Crystal & Space group & Case & Functional & Remark & Result & expt. \\
\hline
SnAlO$_3$ & P$\bar{3}$1m & - & DFT (PBEsol) & - & lowest Γ-point phonon frequency excluding acoustic modes (imaginary reported as negative) 135.6 cm-1; one-third of the trace of the high-frequency dielectric tensor 4.126; zero-frequency electronic refractive index (directional average) 2.031; n$_e$ − n$_o$ 0.273 & - \\
BaCF & C2/m & - & DFT (PBEsol) & - & heat of formation -1.9 eV per atom & - \\
wurtzite CdS & - & uniaxially strained by -2% along [0001] & r2SCAN+D3(BJ)-ATM & without LO-TO splitting & highest phonon wavenumber at q = 0 (without LO–TO splitting) 302 cm-1 & CdS (F-43m): highest zone-centre phonon = 246 cm⁻¹ (film, 4.1 nm, 100 K, in situ resonant Raman) \\
Zr$_2$YN$_3$ & I4/mmm & - & hybrid DFT (HSE06) & without LO-TO splitting & highest phonon wavenumber at q = 0 (without LO–TO splitting) 518 cm-1 & - \\
PtHfS$_4$ & P$\bar{3}$m1 & -1% (0001) biaxial strain & DFT-LDA & - & lowest Γ-point phonon frequency excluding acoustic modes (imaginary reported as negative) 32.68 cm-1 & - \\
CaCsAs & P4/nmm & - & DFT (PBEsol) & - & static relative permittivity 12 & - \\
BiSn$_6$Au$_3$Sb$_2$ & C2/m & ε = +1.5% along [001], all other strain components zero & DFT (r2SCAN) & - & computed E$_g$ 0.0 eV & - \\
NbW3Ti2C3 & P3m1 & - & PET-MAD-S 1.6 (machine-learned potential) & - & G$_{VRH}$ 93.47 GPa; Young's modulus (Voigt–Reuss–Hill average) 247.4 GPa; elastic stiffness coefficient c$_{11}$ 395.9 GPa; elastic stiffness coefficient c$_{12}$ 127.7 GPa; elastic stiffness coefficient c$_{13}$ 162.0 GPa; elastic stiffness coefficient c$_{33}$ 409.8 GPa & - \\